With BEEF-vdW, we obtain for FeV2O4 (Fd-3m) an atomic volume of 10.8 Å^3/atom. As measured, it has a volume of 10.79 Å³/atom (diffraction). With revPBE, we obtain for hcp Co (P63/mmc) a spin magnetic moment of Co of 1.73 Bohr magnetons. Experiment gives it an ordered moment of 1.72 μB (for Co, 0 K, neutron diffraction). With GGA-PBEsol, we obtain for chalcopyrite AlAgTe2 an atomic volume of 29.9 Å^3/atom. Measurements on it find a volume of 29.31 Å³/atom (diffraction). With r2SCAN0, we obtain for NiLa3 (Pnma) a magnetic moment per atom of 0.04 μ_B/atom. Calculations on diamond cubic Si with RPBE (remark: without LO-TO splitting) yield a highest Γ-point phonon frequency of 499 cm-1. In the lab, Si (Fd-3m) shows a highest zone-centre phonon of 520.4 cm⁻¹ (diamond cubic, Raman spectroscopy). With SCAN, we obtain for type-II clathrate Na3Si17 an atomic volume of 19.7 Å^3/atom. Calculations on 8H hexagonal perovskite Ta3Ba4LiO12 with HSEsol yield a calculated minimum vertical gap between the valence and conduction bands of 4.68 eV. Calculations on Rb3Nb2AsSe11 (Cc) (on the r2SCAN+rVV10 structure) with G0W0@PBE yield a calculated band gap of 2.15 eV. With HSE06, we obtain for rutile SnO2 (P4_2/mnm) an a-axis length of 4.752 Å and a c lattice constant of 3.186 Å. As measured, it has a = 4.72, c = 3.18 Å (powder, room-temperature XRD). Calculations on orthorhombic GaLaO3 with PBE+D3, under hydrostatic pressure yield a bulk elastic modulus of 162 GPa. As measured, it has a bulk modulus of 172 GPa (isothermal equation of state from diffraction to 2.2 GPa). With GGA-PBE, we obtain for Ba2YCu4O8 (Cmmm) a bulk elastic modulus of 102 GPa. As measured, it has a bulk modulus of 108.4 GPa (powder, synchrotron X-ray diffraction in helium at room temperature). With vdW-DF3-opt2, we obtain for Ag2KPS4 (I-42m) an a-axis length of 6.617 Å and a c lattice constant of 8.096 Å. As measured, it has a = 6.647, c = 8.169 Å (diffraction). With r2SCAN+D3, we obtain for tetragonal GaAgS2 an atomic volume of 21.2 Å^3/atom. Experimentally, it has a volume of 21.15 Å³/atom (diffraction). With vdW-DF3-opt2, we obtain for Bi4GeTe7 (P-3m1) an a-axis length of 4.384 Å and a c lattice constant of 23.960 Å. In the lab, it shows a = 4.348 Å (trigonal). Calculations on B2 AgLa with GGA-PBE yield an a-axis length of 3.832 Å. Experimentally, it has a = 3.78 Å (CsCl type, 298 K). Calculations on SrFe12O19 (P63/mmc) with r²SCAN yield a spin magnetic moment of Fe of 3.82 Bohr magnetons and a spin magnetic moment of O of 0.42 Bohr magnetons. Calculations on La4Cu6MnS10 (P-1) with BEEF-vdW yield a calculated band gap of 1.23 eV. With HSE06, we obtain for D8m Mo5Si3 an atomic volume of 14.0 Å^3/atom. Experiment gives it a volume of 14.17 Å³/atom (diffraction). Calculations on sphalerite ZnTe with LAK yield an a-axis length of 6.223 Å. As measured, it has a = 6.09 Å (zincblende, 300 K). With r2SCAN+D3, we obtain for C15 Co2Hf (Fd-3m) a ΔH_f of -0.29 eV atom⁻¹. As measured, it has a formation enthalpy of -118 kJ/mol, or -0.408 eV per atom (by direct synthesis calorimetry). With PBE0, we obtain for orthorhombic CaGeO3 perovskite an isotropic shear modulus of 117 GPa, an E_iso of 295 GPa, a Poisson's ratio of a randomly oriented polycrystal of 0.257, a C11 of 346 GPa, a C12 of 131 GPa and a C13 of 114 GPa. Measurements on it find a shear modulus of 109 GPa (perovskite, isotropic aggregate). With G0W0@r2SCAN, we obtain for monoclinic HfO2 (based on the r2SCAN crystal structure) a calculated minimum vertical gap between the valence and conduction bands of 6.27 eV. When HfO2 (P21/c) is measured, the smallest direct gap is 5.61 eV (monoclinic, powder, 300 K, diffuse reflectance). Calculations on CoB (Pnma) with MACE-MPA-0 (a learned potential that was trained on PBE), at its own relaxed structure and not DFT's yield a ΔH_f of -0.35 eV atom⁻¹. With HSE06, we obtain for tetragonal WCaO4 an a-axis length of 5.259 Å and a c lattice constant of 11.406 Å. Experiment gives it a = 5.242, c = 11.372 Å (scheelite, 298 K, X-ray diffraction).